Calculated properties

Crystal	Space group	Case	Theory	Remark	Result	expt.
Mo₂Si₃C₅	R3m	under uniaxial strain of -1.5% in the [0001] direction	SevenNet-l3i5 (machine-learned potential)	without LO-TO splitting	top optical phonon 920 cm⁻¹	-
CdSc3Ag2	P4/mmm	-	LDA+SOC	-	density of states within about 0.2 eV of the Fermi level 0.948 states/eV per atom	-
alpha-PbO2-type GeO2	Pbcn	-	r²SCAN	-	computed smallest direct gap 2.812 eV	GeO2 (rutile, P42/mnm): optical gap = 5.35 eV (direct-allowed transition)
Zr₃N₄	R3̄m	-0.8% isotropic strain within the (0001) plane	GW (G0W0@HSE06)	-	computed smallest direct gap 1.905 eV	unstrained Zr3N4 (cubic (c-Zr3N4), I-43d): band gap = 1.6 eV
B2 TiRu	Pm-3m	-4.5% uniaxial strain along [111]	HSE	without LO-TO splitting	top optical phonon 269 cm⁻¹	-
ZnCaOS	P6₃mc	under uniaxial strain of -1.5% in the [112̄0] direction	r²SCAN	-	lattice constant a 3.749 Å; lattice constant c 11.39 Å; density 3.715 g/cm³; mean distance to the nearest neighbour 2.102 Å; shortest distance from O to its first shell of neighbours 1.897 Å; longest distance from O to its first shell of neighbours 1.897 Å	unstrained ZnCaOS (P63mc): a = 3.757, c = 11.404 Å; unstrained ZnCaOS (hexagonal, P63mc): density = 3.66 g/cm³ (calculated from lattice parameters)
InV₃	P4/mmm	-	HSE	-	density of states within about 0.4 eV of the Fermi level 0.502 states/eV per atom; highest zone-centre vibration of the computed cell 303.7 cm⁻¹	-
RuMoZr	I4mm	-	PET-OMat-S (machine-learned potential)	-	volume 17.1 Å³ per atom	-
AgLaMg₄	P4/mmm	-	r²SCAN+rVV10	-	volume 23.2 Å³ per atom	-
Au₉Nb₂Ti	P3̄m1	-	MACE-MPA-0 (machine-learned potential)	-	elastic constant C44 18.46 GPa; Poisson's ratio (Hill average) 0.429; longitudinal speed of sound in a polycrystal 3.393 km/s; transverse speed of sound in a polycrystal 1.194 km/s; elastic Debye temperature 153.6 K	-
Sn₂ZrC₃	Imm2	-	GGA-PBEsol	without LO-TO splitting	top optical phonon 634 cm⁻¹	-
cubic perovskite TaKO₃	-	(110) in-plane biaxial strain of +1.5%, no out-of-plane cell relaxation	DD-r²SCANH	-	computed smallest direct gap 4.492 eV	unstrained TaKO3 (Pm-3m): smallest direct gap = 4.15 eV (295 K, spectroscopic ellipsometry)